D03 GaFe$_{3}$, external pressure of 2 GPa by DFT-PBEsol -> computed band gap 0.00 eV
IrRh2Pt in I-4m2 by MS0 -> formation energy -0.01 eV per atom
TiKFrCl$_{6}$ in F$\bar{4}$3m by EV93 (remark: doubtful) -> hole mass (harmonic mean over directions) 2.243 m_e
RuPdSrGe$_{2}$ in I$\bar{4}$m2 by DFT-r2SCAN -> volume 19.4 Å³ per atom
AlCu$_{2}$ in Fm$\bar{3}$m, fixed Au$_{2}$Al cell by DFT-HSE06 -> density of states within about 0.2 eV of the Fermi level 0.400 states/eV per atom, mean Fermi velocity 11.57 10⁵ m/s
La3Bi2Se in Immm, on the lattice of La3Bi2Te by PET-OMAD-S (machine-learned potential) (remark: without LO-TO splitting) -> highest zone-center phonon 136 cm⁻¹
Cr$_{4}$NbTi in F$\bar{4}$3m by DFT-r2SCAN -> lowest optical phonon at the zone centre (negative if imaginary) 210.4 cm⁻¹
InSiS$_{3}$ in P$\bar{3}$1m by rVV10 -> elastic constant C33 37.27 GPa, elastic constant C44 6.41 GPa, highest zone-centre vibration of the computed cell 554.4 cm⁻¹, Poisson's ratio (Hill average) 0.283
ordered Si$_{0.5}$Ge$_{0.125}$Sn$_{0.375}$ in Pmm2, ε$_{biax}$ = -0.8% in the (010) plane by MACE-MPA-0 (machine-learned potential) -> volume 25.7 Å³ per atom
InAu$_{2}$Y$_{2}$ in Cmmm by DFT-PBEsol -> density of states within about 0.2 eV of the Fermi level 0.639 states/eV per atom, shear modulus (Hill average) 32.49 GPa, Young's modulus (Hill average) 85.73 GPa, Poisson's ratio (Hill average) 0.319, longitudinal speed of sound in a polycrystal 3.504 km/s, transverse speed of sound in a polycrystal 1.805 km/s
tungsten oxytetrachloride in I4 by r2SCAN+rVV10 -> volume 23.1 Å³ per atom; vs experiment: volume 23.94 Å³/atom (diffraction)
Ir$_{3}$Nb in Pm$\bar{3}$m by SevenNet-l3i5 (machine-learned potential) (remark: without LO-TO splitting) -> highest zone-center phonon 178 cm⁻¹
Ni$_{4}$Fe in Immm, ε$_{biax}$ = -1.5% in the (100) plane by DFT-PBEsol -> magnetic moment 1.01 μB per atom; vs experiment: unstrained Ni0.8Fe0.2 (alloy, Fm-3m): saturation moment per atom 1 μB
ordered Pb$_{2}$ZnSe$_{2.5}$Te$_{0.5}$ in P$\bar{3}$m1, fixed Pb$_{4}$Cd$_{2}$Se$_{5}$Te cell by BEEF-vdW -> density of states within about 0.4 eV of the Fermi level 0.103 states/eV per atom
CsNbO3 in R3m by DD-r2SCANH -> computed band gap 5.30 eV
Al$_{3}$PtMoTi in Amm2 by DFT (LDA) -> volume 14.6 Å³ per atom
AgAl2O3Br in Cm, on the lattice of AgAl2O3I by optB88-vdW -> computed smallest direct gap 0.834 eV
Co$_{3}$Si in Pm$\bar{3}$m, ε$_{biax}$ = -0.75% in the (111) plane by HISS (remark: without LO-TO splitting) -> highest zone-center phonon 332 cm⁻¹
Cu$_{6}$AgSi in P$\bar{6}$m2 by PET-MAD-S 1.6 (machine-learned potential) (remark: without LO-TO splitting) -> highest zone-center phonon 253 cm⁻¹
ScSI in R$\bar{3}$m by DD-RSH-CAM -> computed band gap 3.09 eV
CdNa$_{2}$GeTe$_{2}$Se$_{2}$ in C2 by DFT-HSE06 -> computed band gap 1.47 eV
AlZnSm$_{2}$ in P4/mmm by PET-OMat-S (machine-learned potential) -> elastic constant C44 45.27 GPa, Poisson's ratio (Hill average) 0.291, longitudinal speed of sound in a polycrystal 3.684 km/s, transverse speed of sound in a polycrystal 2.002 km/s, elastic Debye temperature 228.8 K
SnZr$_{2}$HfO$_{8}$ in P$\bar{4}$2m by rev-vdW-DF2 (remark: doubtful: it includes the strain energy of another functional's geometry) -> formation energy -3.22 eV per atom
In$_{2}$Rh$_{2}$LaB in P4/mmm, fixed LaCo$_{2}$In$_{2}$B cell by DFT-r2SCAN -> mean distance to the nearest neighbour 2.430 Å, mean distance from the Rh site to its 2 nearest neighbours 2.072 Å